{"formula": "monoclinic C₆H₄Br₂O₂S", "sg": "Pc, no. 7", "case": "biaxial ε∥ = +2%, (001) plane", "xc": "r2SCAN+D3(BJ)", "volume [Å³ per atom]": 13.9}
{"formula": "orthorhombic Zr₆FeGa₅", "sg": "Immm, no. 71", "xc": "HSE", "net moment [μB per atom]": 0.20}
{"formula": "Sc6CSb", "sg": "R-3", "case": "on the lattice of Ti6CSb", "xc": "HSE", "theoretical band gap [eV]": 0.00}
{"formula": "tetragonal MgZrNi₂", "sg": "P4₂/mmc, no. 131", "xc": "PET-OMat-S (machine-learned potential)", "shear modulus (Hill average) [GPa]": 37.21, "Young's modulus (Hill average) [GPa]": 98.97, "highest zone-centre vibration of the computed cell [cm⁻¹]": 287.0, "energy relative to the Fm-3m order [meV/atom]": 63.30, "Poisson's ratio (Hill average)": 0.330, "longitudinal speed of sound in a polycrystal [km/s]": 4.856}
{"formula": "tetragonal Pr₂Zr₂O₅S₂", "sg": "I4/mmm, no. 139", "case": "pressure: 5 GPa", "xc": "HSE", "largest spin moment on one atom [μB]": 1.901}
{"formula": "monoclinic V₅Al", "sg": "C2/m, no. 12", "xc": "GGA-PBEsol", "density of states within about 0.2 eV of the Fermi level [states/eV per atom]": 1.266, "shear modulus (Hill average) [GPa]": 50.04, "Young's modulus (Hill average) [GPa]": 137.2, "Poisson's ratio (Hill average)": 0.370, "longitudinal speed of sound in a polycrystal [km/s]": 6.446, "transverse speed of sound in a polycrystal [km/s]": 2.924}
{"formula": "Nb2PtNiCu2Al2", "sg": "P-4m2", "xc": "GGA-PBEsol", "lowest optical phonon at the zone centre (negative if imaginary) [cm⁻¹]": 35.22}
{"formula": "orthorhombic Nb₃B₄", "sg": "Immm, no. 71", "xc": "DFT-LDA", "density of states within about 0.2 eV of the Fermi level [states/eV per atom]": 0.284}
{"formula": "orthorhombic PbCd₄Se₅", "sg": "Imm2, no. 44", "case": "uniaxially strained by -3% along [001]", "xc": "PET-MAD-S 1.6+D3(BJ) (machine-learned potential)", "energy relative to the unstrained cell [meV/atom]": 0.884, "uniaxial stress, positive in tension [GPa]": -0.286}
{"formula": "monoclinic RuNi₂Cu₅", "sg": "C2/m, no. 12", "xc": "SCAN", "remark": "doubtful: the cells may be in different spin or electronic states, so their differences needn't come from the stated change", "density of states within about 0.2 eV of the Fermi level [states/eV per atom]": 0.618}
{"formula": "orthorhombic K₂SiAsP", "sg": "Ima2, no. 46", "xc": "r²SCAN", "hole mass (harmonic mean over directions) [m_e]": 0.931}
{"formula": "C4Te6", "sg": "P21/c", "xc": "CAM-B3LYP", "theoretical smallest direct gap [eV]": 3.491}
{"formula": "monoclinic cesium uranyl chloride", "sg": "C2/m, no. 12", "case": "(010) biaxial strain, ε∥ = +4.5%, ε⊥ = 0", "xc": "GGA-PBEsol", "remark": "without LO-TO splitting", "top optical phonon [cm⁻¹]": 885, "experiment": "unstrained Cs2UO2Cl4 (C2/m): highest zone-centre phonon = 922 cm⁻¹ (infrared spectroscopy)"}
{"formula": "tetragonal Hf₂Co₃NiSi₄", "sg": "P4̄m2, no. 115", "xc": "r²SCAN", "remark": "doubtful", "volume [Å³ per atom]": 13.2}
{"formula": "orthorhombic Ta₂Nb₃Pd", "sg": "Cmmm, no. 65", "xc": "r2SCAN+rVV10", "theoretical band gap [eV]": 0.00}
{"formula": "orthorhombic FeAu₄Cu₃", "sg": "Pmmm, no. 47", "xc": "PBEsol+SOC", "net moment [μB per atom]": 0.37}